Computed values

When NaNi34Zn23GaGe5 (Amm2, #38) is calculated with r2SCAN, the total magnetic moment per atom is 0.00 Bohr magnetons per atom.
When ZrVIr (Amm2, #38) is calculated with r2SCAN, the calculated density is 11.18 g/cm3, the E_hull (compound itself excluded from the hull) is 77 meV/atom, the cohesive energy is 6.48 eV per atom and the electronic DOS g(EF) is 0.59 per eV per atom.
We ran r2SCAN on Yb2HfTa2C5 (P2/m) and found that its formation energy is -0.60 eV per atom.
We ran r2SCAN on Sr2CoRuO6 (C2, #5) and found that its volume is 12.0 Å³/atom.
We ran r2SCAN on ordered Ta0.5Nb0.5Ni3 (P-6m2, #187) and found that its calculated density is 10.84 g/cm3, its E_hull (compound itself excluded from the hull) is 18 meV/atom, its cohesive energy is 5.56 eV per atom and its electronic DOS g(EF) is 0.54 per eV per atom.
We ran r2SCAN on the (110) surface of TaPt2 (Immm) and found that its surface energy σ is 1.96 J/m2.
When GdY2Sc3O6(O2)3 (P1) is calculated with r2SCAN, the calculated density is 5.16 g/cm3, the E_hull (compound itself excluded from the hull) is 74 meV/atom and the cohesive energy is 6.37 eV per atom.
When HfGa7Sb8 (F-43m, #216) is calculated with r²SCAN+rVV10, the incompressibility is 52 GPa.
When ecandrewsite (zinc metatitanate) is calculated with r²SCANh, the formation energy is -2.69 eV per atom. Experiment gives it a formation enthalpy of -309.1 kcal/mol, or -2.681 eV/atom (298 K).
We ran r²SCAN+rVV10 on half-Heusler MgNiSb and found that its formation energy is -0.43 eV per atom.
We ran r2SCAN on Ba2CaTeO6 (Fm-3m, #225) and found that its G is 72 GPa and its E is 179 GPa.
When Cs2BiInS4 (P2/c, #13) is calculated with r²SCAN+rVV10, the total magnetic moment per atom is 0.00 Bohr magnetons per atom.
When NiGaSi (P4/mbm, #127) is calculated with r2SCAN, the calculated density is 6.59 g/cm3, the E_hull (compound itself excluded from the hull) is 153 meV/atom, the cohesive energy is 4.28 eV per atom and the electronic DOS g(EF) is 0.34 per eV per atom.
When Bi6MoO12 (R-3, #148) is calculated with r2SCAN, the G is 28 GPa and the E is 73 GPa.
We ran HSE06 on Mg3AsN (P63/mmc, #194) and found that its computed min. direct gap is 0.34 eV and its bandgap calculated with spin–orbit coupling (SOC) is 0.28 eV.
When Pd2PtCu4 (P-1, #2) is calculated with r2SCAN, the volume is 13.0 Å³/atom.
When MgPt3ZnB (P213, #198) is calculated with r2SCAN, the total magnetic moment per atom is 0.00 Bohr magnetons per atom.
We ran HSE06 on SrAl4O7 (C2/c) and found that its volume is 13.1 Å³/atom. When SrAl4O7 (C2/c) is measured, the volume is 13.03 Å³/atom (diffraction).
We ran r²SCAN+U on CaV4O9 (P4/n, #85) and found that its G is 47 GPa and its E is 113 GPa.
When Ir6Pt2B8IBr2 (001) (P-1, #2) is calculated with PBEsol, the surface energy σ is 0.02 J/m2.
When La3InO6 (R3, #146) is calculated with r2SCAN, the calculated density is 6.44 g/cm3 and the cohesive energy is 6.27 eV per atom.
When the (110) surface of NiPdAl2 (Fm-3m) is calculated with RPBE, the ΔE_ads(CO) at the RPBE level is -0.89 eV.
We ran r2SCAN on ThCr2Si2-type BaZn2P2 and found that its formation energy is -0.82 eV per atom.
When Al4Mo5ReN12 (P-62m, #189) is calculated with r2SCAN, the volume is 9.7 Å³/atom.